WRh3 (P63/mmc): theory against experiment

Lattice constant a
- calculated, GGA-PBEsol: 5.44 Å
- calculated, r²SCAN: 5.465 Å
- calculated, GGA-PBE: 5.505 Å
- experiment: 5.453 Å (MgCd3 type, ordered by annealing at 1200 C, X-ray diffraction)

Lattice constant c
- calculated, r²SCAN: 4.342 Å
- calculated, GGA-PBEsol: 4.329 Å
- calculated, GGA-PBE: 4.375 Å
- experiment: 4.35 Å (ε', D019 Ni3Sn-type)

Volume
- calculated, HSE: 13.82 Å³/atom
- calculated, rSCAN: 14 Å³/atom
- calculated, PET-OMat-S (machine-learned potential): 14.32 Å³/atom
- calculated, r²SCAN: 14.04 Å³/atom
- calculated, HSEsol: 13.55 Å³/atom
- calculated, TM: 14.07 Å³/atom
- calculated, mBEEF: 13.75 Å³/atom
- calculated, optB86b-vdW: 14.1 Å³/atom
- calculated, SOGGA: 13.75 Å³/atom
- calculated, PET-MAD-S 1.6 (machine-learned potential): 14.12 Å³/atom
- calculated, DFT-LDA: 13.68 Å³/atom
- calculated, GGA-PBE: 14.35 Å³/atom
- calculated, GGA-PBEsol: 13.86 Å³/atom
- calculated, AM05: 13.78 Å³/atom
- experiment: 14.00 Å³/atom (diffraction)